formula, space group, system, measured, functional, remark, result
K2HfZr3O9, P21/m, -, -, r2SCAN, -, calculated minimum direct band gap 3.98 eV
CaSnSr, "F4̄3m, cubic", -, -, HSE06, -, calculated minimum direct band gap 1.04 eV
BaPdTe, P63/mmc, -, -, r2SCAN, -, crystal density 6.99 g/cc; E_coh 4.16 eV per atom
MgO₂V, "P3̄m1, trigonal", transition: Néel, -, r²SCAN+rVV10 fit to orders, -, paramagnetic Curie temperature θp by total-energy mapping of magnetic orders -2471 K
ordered BaTe₀.₅Se₁.₅, "C2, monoclinic", -, -, r²SCAN+rVV10, -, magnetization M 0.00 Bohr magnetons per atom
ordered Sn₀.₅Ge₀.₅Te, "R3̄m, rhombohedral", -, -, r²SCAN+rVV10, -, magnetization M 0.00 Bohr magnetons per atom
Na3Fe7O12, C2/m, -, -, r²SCAN+U, -, heat of formation -1.68 eV per atom
K₂Te₅, "Cmcm, orthorhombic", -, -, HSE06, -, calculated energy gap 0.49 eV
ThTaN3, Pm-3m, -, -, r²SCAN+rVV10, -, heat of formation -1.56 eV per atom
CoFe₂O₆Tc, "R3, rhombohedral", -, -, r²SCAN+U, -, "largest site-resolved magnetic moment 3.92 Bohr magnetons; lowest energy among non-FM spin configurations, referenced to FM -203 meV per magnetic atom"
AlAu₂BeIn, "P6₃mc, hexagonal", -, -, r2SCAN, -, heat of formation -0.20 eV per atom
Li2CuO2, Immm, -, "formation enthalpy = -780.6 kJ/mol, or -1.618 eV/atom (powder, 298 K, HCl solution calorimetry at room temperature)", PBE, -, heat of formation -1.39 eV per atom
Ca₂Cl₂S, "P3̄m1, trigonal", -, -, r²SCAN+rVV10, -, volume per atom 25.4 Å^3/atom
K₂O₄W, "P3̄m1, trigonal", -, -, r2SCAN, -, magnetization M 0.00 Bohr magnetons per atom
KLaSn, "Pnma, orthorhombic", -, -, HSE06, -, calculated energy gap 0.98 eV
CLa₂, "P3̄m1, trigonal", -, -, r²SCAN+rVV10, -, magnetization M 0.00 Bohr magnetons per atom
ZnSnN2, Pmc21, -, -, r2SCAN, -, energy release (−ΔE) on reactive uptake of O₂ 5.84 eV per molecule; first-step O₂ uptake by mass 7.5 %
ClInSe, "P3m1, trigonal", -, -, r²SCAN+rVV10, -, heat of formation -1.00 eV per atom
CoWCl5, Cmme, -, -, r²SCAN+U, -, heat of formation -1.01 eV per atom
CuPtSi, "Pnma, orthorhombic", -, -, r2SCAN, -, crystal density 11.06 g/cc; decomposition energy ΔEd (compound minus competing phases) 70 meV per atom; E_coh 5.14 eV per atom; total density of states (TDOS) at EF 0.28 per eV per atom
BeIPt₂, "P4/nmm, tetragonal", -, -, r²SCAN+rVV10, -, heat of formation -0.33 eV per atom
NaHf2AsS3, P-1, -, -, HSE06, -, calculated minimum direct band gap 1.28 eV
AsPrSeTh, "R3m, rhombohedral", -, -, r²SCAN+rVV10, 4f levels left out, calculated energy gap 0.00 eV
GeNi₂Sc₂, "Immm, orthorhombic", -, -, r2SCAN, -, crystal density 5.94 g/cc; E_coh 4.91 eV per atom; total density of states (TDOS) at EF 0.69 per eV per atom
KAgC2O5, P1, -, -, DD-r²SCANH with spin-orbit coupling, -, calculated energy gap 6.79 eV
Tl3TaS4, R3c, -, Tl3TaS4 (I-43m): band gap = 2.7 eV (optical absorption edge), HSE06, -, calculated energy gap 3.52 eV
MgO₄Ta₂, "Pmma, orthorhombic", ISPIN = 1, -, r2SCAN, -, calculated minimum direct band gap 1.84 eV
CsF₆Mn₂, "Imma, orthorhombic", -, -, r²SCAN+U, -, crystal density 3.97 g/cc; decomposition energy ΔEd (compound minus competing phases) -4 meV per atom
Mn3Ir8Al5, Pm-3m, -, -, r2SCAN, -, crystal density 13.97 g/cc; decomposition energy ΔEd (compound minus competing phases) 10 meV per atom; E_coh 6.12 eV per atom; total density of states (TDOS) at EF 0.33 per eV per atom
CeRh₆Sb, "Fm3̄m, cubic", -, -, PBE, -, volume per atom 16.0 Å^3/atom
BaPb2Cl6, P31c, -, -, G0W0 with spin-orbit coupling, -, calculated energy gap 4.70 eV
MnNiS₂, "P3m1, trigonal", -, -, r2SCAN, -, net magnetization 0.00 T